r2SCAN predicts that Sr(NO3)2 (space group Pa-3) has a volume per atom of 13.0 Å3/atom. In experiments on it, the volume is 13.09 Å³/atom (diffraction). r2SCANh gives MnGa3Nb11WO36 (space group P1, #1) a volume per atom of 11.8 Å3/atom. r2SCAN predicts that Y5ZrN6 (space group P6_3/mmc, #194) has a volume per atom of 14.2 Å3/atom. r2SCAN predicts that Ca3V2O8 (space group R-3c, #167) has a volume per atom of 13.3 Å3/atom. r2SCAN predicts that Mg4Rh7P6 (space group Im-3m, #229) has a volume per atom of 14.2 Å3/atom. Experimentally, it has a volume of 14.18 Å³/atom (diffraction). LDA gives Yb6Nb13C18 (space group R-3, #148) a volume per atom of 11.7 Å3/atom. r2SCAN+rVV10 predicts that BaSr2La2ThTe6 (space group P-4m2, #115) has a volume per atom of 35.2 Å3/atom. r2SCAN gives BaSr2SiO5 (space group I4/mcm, #140) a volume per atom of 14.9 Å3/atom. r2SCAN+rVV10 predicts that Nd3SiTe2 (space group Immm, #71) has a volume per atom of 30.7 Å3/atom. r2SCAN+U gives CaPbFeGaO5 (space group P2_12_12_1, #19) a volume per atom of 13.2 Å3/atom. r2SCAN predicts that SrCN2 (space group R-3c, #167) (no spin) has a volume per atom of 17.4 Å3/atom. Experiment gives SrCN2 (R-3m) a volume of 17.12 Å³/atom (293 K, diffraction). r2SCAN gives scheelite-type HoVO4 a volume per atom of 11.6 Å3/atom. When HoVO4 (I41/amd) is measured, the volume is 12.98 Å³/atom (diffraction). r2SCAN+U gives Mn2Cr5SbO12 (space group P-3m1, #164) a volume per atom of 10.9 Å3/atom. r2SCAN+rVV10 gives Li8Ba3Ca3Si4N12 (space group C2, #5) a volume per atom of 12.1 Å3/atom. r2SCAN predicts that Cd2GeS4 (space group I-4, #82) has a volume per atom of 23.9 Å3/atom. r2SCAN+rVV10 predicts that Rb3Au (space group Cmcm, #63) has a volume per atom of 53.6 Å3/atom.